Computed values

When orthorhombic Ga₄NP₂Bi (space group No. 25) is calculated with HISS+SOC, the near-Fermi-level density of states (DOS, window half-width ≈ 0.2 eV) is 0.151 states/eV per atom. When tetragonal CdBeSi₂P₄ (space group No. 82) is calculated with LDA, the CBM effective mass is 0.33 m_e. When orthorhombic Zn₂Ag₂Cu₂Y (space group No. 44) is calculated with r2SCAN, the mean separation ⟨d⟩ between silver and its 11 closest neighbors is 2.813 angstrom. When W ([110] axis strained uniaxially by +1.5%) is calculated with OFR2, the cell volume per atom is 15.9 Å^3/atom. As measured, unstrained W (Im-3m) has a volume of 15.85 Å³/atom (diffraction). We ran r2SCAN on triclinic ordered Cs₀.₅K₀.₅SbS₀.₅Se₁.₅ (space group No. 1) (ε_biax = -0.75% in the (001) plane) (remark: without LO-TO splitting) and found that its top zone-centre optical mode is 322 cm^-1. We ran SevenNet-l3i5+D3(BJ) (machine-learned potential) on monoclinic BaGeAs₂O₈ (space group No. 12) (ε_biax = -0.5% in the (001) plane) and found that its softest optical mode frequency at q = 0 (negative if unstable) is 63.86 cm^-1. We ran r2SCAN on rhombohedral TlSiP (space group No. 160) and found that its cell volume per atom is 24.6 Å^3/atom. We ran MACE-MPA-0+D3(BJ) (machine-learned potential) on monoclinic ordered Cd₀.₂₅Hg₀.₂₅Zn₀.₅S (space group No. 8) and found that its Hill-averaged shear modulus GH is 20.42 GPa, its E_VRH is 55.62 GPa, its Poisson's ratio from the Hill-averaged bulk and shear moduli is 0.362, its polycrystalline P-wave velocity is 4.220 km/s, its polycrystalline transverse sound velocity is 1.961 km/s and its θD from the mean sound velocity is 233.4 K.